Simulation summary

## CA2 (C2/c)
r2SCAN+rVV10 results
energy of formation: -3.35 eV per atom
lab value: formation enthalpy -4023.8 kJ/mol (298 K)

## monazite-(Nd) (neodymium orthophosphate)
PBE0 results
energy of formation: -3.15 eV per atom
lab value: formation enthalpy -1965 kJ/mol (monazite, powder, 298.15 K, high temperature drop solution calorimetry)

## CsLaO₁₂P₄ (P2₁)
r2SCAN0 results
energy of formation: -2.74 eV per atom

## B₆Ca₁₀Ge₁₆O₅₁ (Pba2)
r2SCAN0 results
energy of formation: -2.47 eV per atom

## Bi₄Pb₇Se₁₃ (C2/m)
HSE06+D3 results
energy of formation: -0.52 eV per atom

## CaCuP2O7 (P21/c)
PBEsol results
energy of formation: -2.25 eV per atom

## thulium orthoferrite (Pnma)
PBE+D3 results
energy of formation: -2.52 eV per atom

## h-holmium manganite
RPBE results
energy of formation: -2.55 eV per atom

## aluminum trichloride (C2/m)
HSEsol results
energy of formation: -1.71 eV per atom
lab value: formation enthalpy -704 kJ/mol, or -1.82 eV/atom (298 K)

## Cr5Ge3 (I4/mcm)
vdW-DF3-opt2 results
energy of formation: 0.02 eV per atom

## Cu₂Y (Imma)
vdW-DF3-opt2 results
energy of formation: -0.30 eV per atom

## BaS₅Sn₂ (Pccn)
vdW-DF3-opt2 results
energy of formation: -0.93 eV per atom

## yttrium iron garnet (YIG)
PBE results
energy of formation: -2.17 eV per atom
lab value: formation enthalpy -4980 kJ/mol (cubic garnet, powder, 298 K, oxide melt drop solution calorimetry)

## Co3Al2Si3O12 (Ia-3d)
PBEsol results
energy of formation: -2.19 eV per atom

## rocksalt titanium mononitride (Fm3̄m)
optB86b-vdW results
energy of formation: -1.95 eV per atom
lab value: formation enthalpy -336.6 kJ/mol (face-centred cubic, 298 K)

## tetragonal sodium thiophosphate (P4̄2₁c)
RPBE results
energy of formation: -0.85 eV per atom